Simulation summary

monoclinic Pt2NbTa (space group C2/m), +2.4% biaxial strain in the (001) plane; r2SCAN; density of states within about 0.2 eV of the Fermi level 0.823 states/eV per atom; energy relative to the unstrained cell 26.30 meV/atom; mean in-plane stress, positive in tension 10.20 GPa
rhombohedral Ga3InN2As2 (space group R3m); PET-OMat-S (machine-learned potential); volume 18.4 Å³/atom
orthorhombic yttrium(III) oxide (space group Pbcn), at 20 GPa; optB88-vdW; calculated band gap 4.50 eV [measured: Y2O3 (Ia-3) at ambient pressure: band gap 5.6 eV (approximate)]
tetragonal Au2Ti (space group I4/mmm); PBEsol+DMFT; largest lasting moment of a d shell in the paramagnet 0.409 μB; largest instantaneous moment of a d shell 1.687 μB; mass enhancement of the quasiparticles 1.476
Cu2ZnTiS2Se2 (space group Fmm2); B3LYP; volume 21.7 Å³/atom
calcia, +1.5% shear strain between [110] and [001]; DD-RSH-CAM; calculated smallest direct gap 7.385 eV [measured: unstrained CaO (NaCl structure, Fm-3m): smallest direct gap 6.88 eV (2 K, at X)]
Be2SSe (space group P-4m2); r2SCAN; lowest optical phonon at the zone centre (negative if imaginary) 192.6 cm⁻¹
tetragonal lead diselenide (space group I4/mcm), +0.75% uniaxial strain along [100]; r2SCAN; lattice constant c 7.799 Å; density 7.401 g/cm³; mean distance to the nearest neighbour 2.649 Å; shortest distance from Se to its first shell of neighbours 2.378 Å; longest distance from Se to its first shell of neighbours 2.378 Å; mean transverse strain -0.320 % [measured: unstrained PbSe2 (I4/mcm): a = 6.427, c = 7.703 Å (powder X-ray diffraction)]
cubic Rh3Pt (space group Pm-3m); PET-MAD-S 1.6 (machine-learned potential) (remark: without LO-TO splitting); highest zone-center phonon 222 cm-1
CdHgS2 (space group I-42d); HSE06; formation energy -0.52 eV/atom
trigonal Pd2TaP2 (space group P-3m1), on the lattice of ZrPd2P2; PBEsol; density of states within about 0.2 eV of the Fermi level 0.523 states/eV per atom; Drude plasma energy (mean over directions) 4.805 eV; Drude plasma energy (in the basal plane) 4.617 eV; Drude plasma energy (along c) 5.159 eV; resistivity times mean free path, ρλ (mean over directions) 11.93 10⁻¹⁶ Ω m²; resistivity times mean free path, ρλ (in the basal plane) 12.60 10⁻¹⁶ Ω m²
orthorhombic B2AsP (space group Pmc2_1); PBEsol+D3(BJ); energy of mixing from BP and BAs in the P63mc structure 7.089 meV/atom